Compound; Space group; System; Theory; Remark; Average volume per atom [Å³ per atom]; experiment
RbLiNb2O6; R3; -; MACE-MPA-0+D3(BJ) (machine-learned potential); -; 16; -
Cs2Se (cesium selenide); Pnma; initial structure: Pnma; SevenNet-0 (machine-learned potential); -; 47; -
Cu2Co3Pt; Cmmm; -; EAM (force field); doubtful: it relaxed to a cell whose proportions differ from the given one's by over 8%; 12; -
BaCaTi2O6; P4/mmm; -; PET-OMAD-S (machine-learned potential); -; 12; -
Sc6BiSb; P-6m2; -; SevenNet-l3i5 (machine-learned potential); -; 23; -
CdTe (cadmium telluride); -; -; GGA-PBE; -; 36; volume 34.01 Å³/atom (diffraction)
InAuSb2; P3m1; -; GGA-PBEsol; doubtful; 31; -
In4P3Cl3; P-1; -2% biaxial strain in the (001) plane; PBE+D3(BJ); -; 24; -
CuGaS2; Fdd2; -; r²SCAN; -; 19; CuGaS2 (I-42d): volume 18.72 Å³/atom (diffraction)
HfVS4; I-4m2; at 5 GPa; SevenNet-0 (machine-learned potential); -; 19; -
Li2S (lithium sulfide); P63/mmc; -; r²SCAN+D3(BJ); -; 14; Li2S (Fm-3m): volume 15.62 Å³/atom (diffraction)
V2RuCoSi2; R-3m; under biaxial strain of -1% in the (0001) plane; GGA-PBEsol; -; 14; -
beta-brass (CuZn); Pm-3m; under biaxial strain of -1.2% in the (110) plane; vdW-DF-cx; -; 12; unstrained CuZn (Pm-3m): volume 12.77 Å³/atom (diffraction)
beta-lithium phosphate; -; -; r²SCAN; -; 10; volume 9.72 Å³/atom (diffraction)
LaMnO3 (lanthanum manganite); Pnma; under biaxial strain of -1.6% in the (001) plane; r²SCAN; -; 12; unstrained LaMnO3 (Pnma): volume 12.24 Å³/atom (298 K, diffraction)
CsGeBrI2; Cm; -; MACE-MPA-0 (machine-learned potential); -; 44; -
WTi3C4; R-3m; -; GFN1-xTB (tight binding); -; 10; -
CdHF; F-43m; -; GGA-PBE; -; 13; -
Ga4Te2SeS; P3m1; -; PBE+D3(BJ); -; 26; -
GaAl2N3; P3m1; -; PET-OMat-S+D3(BJ) (machine-learned potential); -; 11; -
Sc2GaN3; I4/mmm; -; PET-OMat-S (machine-learned potential); -; 11; -
RbFe2S3; Cmcm; uniaxial strain ε = -0.8% along [100]; GGA-PBE; -; 23; unstrained RbFe2S3 (Cmcm): volume 23.52 Å³/atom (diffraction)
LiInSn; P63/mmc; -; GGA-PBEsol; -; 23; LiInSn (F-43m): volume 24.80 Å³/atom (diffraction)
CoGe; Pm-3m; -; GGA-PBE; -; 13; -
TaSi; Cmmm; -; GGA-PBEsol; -; 15; -
BiPO4 (bismuth phosphate); Cmmm; -; GGA-PBEsol; -; 12; BiPO4 (P21/m): volume 13.44 Å³/atom (diffraction)
Hf3ZrN4; Pm-3m; -; r²SCAN; -; 12; -
Pb2SeTe; P-4m2; -; rev-vdW-DF2; -; 46; -
K3InCl6; Fm-3m; at 4.5 GPa; LDA; -; 26; K3InCl6 (P21/c) at ambient pressure: volume 27.65 Å³/atom (295 K, diffraction)
Ag2AuNbO4; P-6m2; -; MACE-MPA-0 (machine-learned potential); -; 15; -
LiAg3; I4/mmm; -; GGA-PBEsol; -; 16; -
WReTe4; P-6m2; -; rev-vdW-DF2; -; 26; -